Calculated properties

IrNiNa2O4 (P2/m) | r2SCAN+U | net moment: 0.0 μB/atom
CsMoF5 (C2/c) | r2SCAN+U | net moment: 0.0 μB/atom
Np2K3O5F2 (Cmcm) | r2SCAN+U | net moment: 0.1 μB/atom
TiHfSb (Pnma) | r2SCAN meta-GGA | net moment: 0.0 μB/atom
Cr2K2AsSe6 (C2/m) | r2SCAN+rVV10 | net moment: 0.5 μB/atom
NbTe2 (P63/mmc) | r2SCAN+rVV10 | net moment: 0.0 μB/atom
Fe3Br8 (C2/m) | r2SCAN+U+rVV10 | net moment: 0.0 μB/atom
Rh5Cr (Cmmm) | r2SCAN meta-GGA | net moment: 0.2 μB/atom
GaNiMnCr (F-43m) | r2SCAN meta-GGA | net moment: 0.4 μB/atom
Tl3Pu2SbSe6 (C2/m) | r2SCAN+rVV10 | net moment: 0.0 μB/atom
Li2MnWO6 (R3) | r2SCAN+U | net moment: 0.0 μB/atom
VCu2Te3 (C2/m) | r2SCAN meta-GGA | net moment: 0.2 μB/atom
Mn3CuLa4O12 (P-1) | r2SCAN+U | net moment: 0.5 μB/atom
UPaK2Se4 (P2/m) | r2SCAN+rVV10 | net moment: 0.0 μB/atom
Pu2SeCl2 (R-3m) | r2SCAN+rVV10 | net moment: 0.0 μB/atom
NiCr4Ti9 (P63/mmc) | r2SCAN meta-GGA | net moment: 0.1 μB/atom
SnPt6V (P4/mmm) | r2SCAN meta-GGA | net moment: 0.0 μB/atom
Nb3Au (Pm-3n) | r2SCAN meta-GGA | net moment: 0.2 μB/atom
CuCs2Cl4 (Pnma) | r2SCAN+U+rVV10 | net moment: 0.1 μB/atom; vs measured: CuCs2Cl4 (tetragonal layered, I4/mmm): saturation moment per atom = 0.1557 μB (in the basal plane, 2 K, SQUID magnetization)
Ti2InBa3O9 (P-3m1) | r2SCAN meta-GGA | net moment: 0.1 μB/atom
AcCe2Na3S6 (C2/m) | r2SCAN+rVV10 | net moment: 0.0 μB/atom
ReLiKBr6 (P-31c) | r2SCAN+rVV10 | net moment: 0.0 μB/atom
CuMnTe4 (P2/m) | r2SCAN+rVV10 | net moment: 0.6 μB/atom
Co9HfMg2 (R-3m) | r2SCAN meta-GGA | net moment: 1.2 μB/atom